At the vdW-DF3-opt2 level, Cr₂CP₂ in C2/m (on the lattice of V2CP2) shows a density of states within about 0.2 eV of the Fermi level of 0.871 states/eV per atom.
At the HSE12 level, gray antimony (Sb) (+0.5% biaxial strain in the (11-20) plane) (remark: without LO-TO splitting) shows a top optical phonon of 174 cm-1. In the lab, unstrained Sb (R-3m) shows a highest zone-centre phonon of 150.8 cm⁻¹ (single crystal, 290 K, femtosecond pump-probe reflectivity).
According to hybrid DFT (HSE06), ordered GaAs₀.₅P₀.₂₅Sb₀.₂₅ in I4̄ has an energy of formation of -0.4 eV/atom.
According to DFT (PBEsol), InAg₂Hf in F4̄3m (remark: without LO-TO splitting) has a top optical phonon of 158 cm-1.
At the rev-vdW-DF2 level, 1T-tin diselenide (+3% biaxial strain in the (0001) plane, other dimensions held) shows an energy relative to the unstrained cell of 16.88 meV/atom and a mean in-plane stress, positive in tension of 3.249 GPa.
At the r2SCAN+SOC level, Cs2CdMgI2Br4 in I4/mmm shows a calculated smallest direct gap of 1.538 eV.
According to PET-OMAD-S (machine-learned potential), Ni₅Hf in Cmmm (-3% biaxial strain in the (100) plane) has a lowest optical phonon at the zone centre (negative if imaginary) of 119.3 cm⁻¹.
According to DFT (PBEsol), Ca₄PBiBr₂ in P2/m has a transverse speed of sound in a polycrystal of 2.090 km/s and an elastic Debye temperature of 225.3 K.